When a free-standing 2D crystal of MgB$_2$F$_8$ (C2/m) (2L) is calculated with HSE06+D3, the calculated minimum direct energy gap is 10.41 eV.

When Ru$_3$CuAl$_2$(11-20) surface (P-3m1) (film thickness 4.2 Å) is calculated with GGA-PBEsol, the D(E) averaged from about 0.2 eV below to about 0.2 eV above E$_F$ is 1.243 states/eV per atom.

We ran vdW-DF3-opt2 on Hg substituting for Tl in TlPdF3 (Pm-3m) (1 in 8) and found that its D(E) averaged from about 0.4 eV below to about 0.4 eV above E$_F$ is 0.316 states/eV per atom.

We ran GGA-PBEsol on Cl incorporated on the O sublattice (4-fold site) in sodium uranate(V) (Pnma) (1 out of 24) and found that its net magnetic moment of the simulation cell (spin only) is 9 Bohr magnetons and its maximum local spin moment is 0.965 Bohr magnetons.

We ran mBEEF on CaMnSb$_2$ (P4/nmm) (remark: not the ground state) and found that its D(E) averaged from about 0.2 eV below to about 0.2 eV above E$_F$ is 0.490 states/eV per atom, its spin polarization P close to the Fermi level is -1.97 % and its maximum local spin moment is 3.753 Bohr magnetons.

We ran GGA-PBEsol on a (100) film of Nb3W4Mo4 (about 14 Å thick (on the ordered crystal's own axes), with Ta for the outermost W) and found that its WF is 3.95 eV.

When the (110) surface of bcc Fe (Im-3m) (7.9 Å film) is calculated with r²SCAN, the net spin moment is 2.76 Bohr magnetons per atom.

We ran r²SCAN on the neutral Ag vacancy in Ag$_4$Cu (C2/m) (30-atom cell, Cu-rich growth conditions) and found that its defect formation enthalpy ΔH$_f$ is 0.95 eV.

When a slab model of the (110) surface of MgZrAg (ca. 12 Å thick, in the ordered crystal's own setting) is calculated with GGA-PBEsol, the WF is 4.00 eV.

We ran HSE on the (10-10) surface of MgSc2SnO6 (P-3m1) (5.8 Å film) and found that its EA is 3.47 eV.

We ran r²SCAN on La$_2$ZnVO$_6$(11-20) surface (R-3) (film thickness 11.1 Å) and found that its valence band maximum below the vacuum level is 4.37 eV.

When SrZn$_3$Ga (I4mm) is calculated with GGA-PBEsol, the D(E) averaged from about 0.4 eV below to about 0.4 eV above E$_F$ is 0.440 states/eV per atom.

When ScAgTe$_2$ (R3m) is calculated with PBE0, the calculated largest energy gap near the Fermi level is 1.764 eV and the calculated gap between the highest occupied and lowest unoccupied levels is 1.764 eV.

We ran GGA-PBEsol on PtCd$_2$Ag$_2$ (Cm) and found that its D(E) averaged from about 0.4 eV below to about 0.4 eV above E$_F$ is 0.315 states/eV per atom and its enthalpy of mixing ΔH$_{mix}$ from the I4/m end members PtAg$_4$ and PtCd$_4$ is -62.07 meV/atom.

When the (11-20) surface of Co2Ag3Cu (P3m1) (4.0 Å film) is calculated with GGA-PBEsol, the WF is 4.52 eV.

We ran r²SCAN on the (110) surface of TiIrO4 (I41md) (4.6 Å film) and found that its D(E) averaged from about 0.2 eV below to about 0.2 eV above E$_F$ is 0.813 states/eV per atom.

When a slab model of the (010) surface of TaIr$_2$ (around 12 angstroms thick, outermost iridium swapped out for gold) is calculated with HSE, the WF is 4.79 eV.

We ran HISS on Ga2AlN2As (Imm2) and found that its D(E) averaged from about 0.4 eV below to about 0.4 eV above E$_F$ is 0.028 states/eV per atom.

We ran HSE03 on BiNbO4 (P-1) and found that its calculated largest energy gap near the Fermi level is 3.723 eV and its calculated gap between the highest occupied and lowest unoccupied levels is 3.723 eV. When it is measured, the optical gap is 3.36 eV (at an unstated temperature, by diffuse reflectance, on a polycrystal).

We ran r²SCAN0 on the neutral Te vacancy in SrLaAgS$_2$Te (Cmcm) (36-atom supercell) and found that its calculated largest energy gap near the Fermi level is 2.606 eV and its calculated gap between the highest occupied and lowest unoccupied levels is 2.606 eV.

When Ag$_2$HgGeSe$_4$(100) surface (I-42m) (film thickness 5.9 Å) is calculated with vdW-DF-C09, the calculated band gap E$_g$ is 1.12 eV.

We ran PET-MAD-S 1.6 (machine-learned potential) on Pt$_4$PdZn$_5$(101) surface (P4/mmm) (film thickness 11.2 Å) and found that its surface formation energy is 1.82 J/m^2.

We ran r²SCAN+D3(BJ) on a free-standing 2D crystal of NbSe$_5$ (Cmcm) (number of layers: 1) and found that its formation energy per atom is -0.40 eV atom⁻¹.

We ran DD-r²SCANH on a neutral Fr interstitial in Fr2ScInCl6 (Fm-3m) (30-atom cell) and found that its calculated largest energy gap near the Fermi level is 3.135 eV and its calculated gap between the highest occupied and lowest unoccupied levels is 0.000 eV.